DFT results

1. NbFeRuPt [Pmmm]: DFT (r2SCAN) volume 14.6 Å³/atom
2. LaAuGe [P-6m2]: DFT (r2SCAN) volume 24.1 Å³/atom; vs lab value: LaAuGe (P63mc): volume = 23.45 Å³/atom (diffraction)
3. Ba3RhAg2 [Pnma]: DFT (r2SCAN) volume 34.1 Å³/atom
4. Sc2ZrRh3 [Cmmm]: DFT (r2SCAN) volume 17.0 Å³/atom
5. C34H26 [P-1]: r²SCAN+rVV10 volume 9.3 Å³/atom; vs lab value: volume = 10.47 Å³/atom (293 K, diffraction)
6. NaLi2CrCl6 [C2/c]: r²SCAN+U volume 21.9 Å³/atom
7. CuTi2O2(PO4)2 [P21/c]: DFT (r2SCAN) volume 11.3 Å³/atom
8. RbLiTeO4 [I-4]: DFT (r2SCAN) volume 18.5 Å³/atom